LiGaGe in P6_3mc, no. 186, (0001) in-plane biaxial strain of -1% by DFT-PBE (remark: doubtful) => density of states within about 0.2 eV of the Fermi energy 0.068 states/eV per atom
SiSn in P6_3mc, no. 186 by DFT (LDA) => arithmetic mean of the Voigt and Reuss shear moduli 39.60 GPa, VRH-averaged elastic modulus E 98.93 GPa, c11 124.1 GPa, c12 40.88 GPa, c13 29.40 GPa, c33 143.8 GPa
Lu4AlNbO10 in Cc, no. 9, (100) in-plane biaxial strain of -2.4% by DFT-r2SCAN => conduction-band effective mass 6.86 m₀
MgH2TeO5 in C2/c, no. 15 by SevenNet-l3i5 (machine-learned potential) => ΔH_f -1.33 eV per atom
Cd4Pb2S3Se3 in P3m1 by DFT-PBEsol => conduction-band effective mass 0.29 m₀
GeSi11 in P-4m2, no. 115, (001) in-plane biaxial strain of +2.4% by GFN1-xTB (tight binding) => V/N 22.7 Å3/atom
AuCuSn8 in C222, no. 21 by PBE+D3(BJ) => density of states within about 0.2 eV of the Fermi energy 0.431 states/eV per atom
α-tin by PBEsol0 => calculated minimum vertical band gap 0.497 eV; vs measured: band gap = 0.0 eV (α (gray tin), zero-gap)
A-type yttrium oxide by vdW-DF-cx => energy relative to the Ia-3 phase 19.54 meV per atom
cubic CsHgCl3 in Pm-3m, -1.5% uniaxial strain along [110] by MACE-MPA-0 (machine-learned potential) => lowest ω_opt(Γ) (< 0 if imaginary) 35.25 cm^-1
Ge2Sb2S5 in P-3m1, no. 164 by rev-vdW-DF2 => directional harmonic mean hole mass ⟨1/m_h*⟩⁻¹ 0.360 m₀
LiH2N in P-42_1m, no. 113 by vdW-DF-C09 => energy relative to the I-4 phase 9.26 meV per atom
Na2LiSbO4 in P-6m2, no. 187, +1% biaxial (0001) strain at constant perpendicular cell length by DFT-PBEsol => lowest ω_opt(Γ) (< 0 if imaginary) 94.01 cm^-1
CSi3 in P-4m2 by GFN1-xTB (tight binding) => arithmetic mean of the Voigt and Reuss shear moduli 67.34 GPa, VRH-averaged elastic modulus E 172.1 GPa, c11 221.6 GPa, c12 73.56 GPa, c13 94.73 GPa, c33 192.5 GPa
GeTi3O8 in P312, -4.5% uniaxial strain along [0001] by DFT-HSE06 => calculated band-gap energy 5.26 eV
SnGeS2, atomically thin sheet by DFT (LDA) (remark: doubtful) => E_vac − E_CBM 3.34 eV
LiW2O4 in Fd-3m, no. 227 by DFT (LDA) => density of states within about 0.4 eV of the Fermi energy 0.393 states/eV per atom
Ge (germanium) by DFT (LDA) => density of states within about 0.2 eV of the Fermi energy 0.016 states/eV per atom, arithmetic mean of the Voigt and Reuss shear moduli 50.54 GPa, VRH-averaged elastic modulus E 122.8 GPa, c11 121.3 GPa, c12 47.09 GPa, c44 62.15 GPa; vs measured: shear modulus = 54.5 GPa (isotropic aggregate from single-crystal data), Young's modulus = 131.6 GPa (isotropic aggregate from single-crystal data), C11 = 129 GPa (single crystal, 300 K), C12 = 48.3 GPa (single crystal, 298 K, adiabatic), C44 = 66.8 GPa (diamond cubic, single crystal, 298 K, n-type, 45 ohm cm)
K3RbSeS4 in R3m, no. 160 by DFT-PBE => calculated band-gap energy 1.36 eV
GaAl2PAs2 in Cm, no. 8, (001) in-plane biaxial strain of -1.5% by DFT-PBEsol => V/N 21.6 Å3/atom
HgBe3S3Se in P3m1, no. 156 by DFT-PBE => ΔH_f -0.66 eV per atom
hexagonal lanthanum chloride, (0001) in-plane biaxial strain of -1.6% by HSE06@PBE => calculated minimum vertical band gap 6.798 eV; vs measured: unstrained LaCl3 (P63/m): optical gap = 6.53 eV (10 K, luminescence excitation spectrum)
Nb3Al5 in Pmmm, no. 47, (001) in-plane biaxial strain of -1.5% by PET-OMat-S (machine-learned potential) => V/N 16.2 Å3/atom
Li2CO3 in C2/c by r2SCAN+D3(BJ) (remark: doubtful) => conduction-band effective mass 2.75 m₀
westerveldite (iron arsenide), sheared by +3.6% between the [001] and [100] axes by DFT-PBE => average nearest-neighbor distance ⟨d_NN⟩ 2.336 Å, shortest As–neighbor distance in the first coordination shell 2.308 Å, distance from As to its farthest first-shell neighbor 2.547 Å
GeF2 (germanium difluoride) in Pnma, no. 62, (010) in-plane biaxial strain of -1.5% by PBE+D3(BJ) => V/N 16.0 Å3/atom; vs measured: unstrained GeF2 (P212121): volume = 16.73 Å³/atom (diffraction)
Na2Hf2O5 in P4/mmm by DFT-r2SCAN (remark: doubtful: it includes the strain energy of another functional's geometry) => ΔH_f -3.06 eV per atom
HfS2 (hafnium disulfide), atomically thin sheet by DFT-r2SCAN => E_vac − E_CBM 5.08 eV
Ni6As2P in P-6, no. 174 by DFT-PBE => calculated band-gap energy 0.00 eV
Cs4I3Br in Im-3m, at 3 GPa by PET-OMat-S+D3(BJ) (machine-learned potential) => V/N 39.1 Å3/atom
FeGa2S4 (iron thiogallate), atomically thin sheet by PBE+rVV10L (remark: not the ground state) => density of states within about 0.2 eV of the Fermi energy 0.598 states/eV per atom, DOS spin polarization near E_F -44.75 %, maximum spin magnetic moment on a single atom 3.229 μ_B
ZrNbF6 in Fm-3m, no. 225, (001) in-plane biaxial strain of +3% by DFT-PBE => V/N 19.2 Å3/atom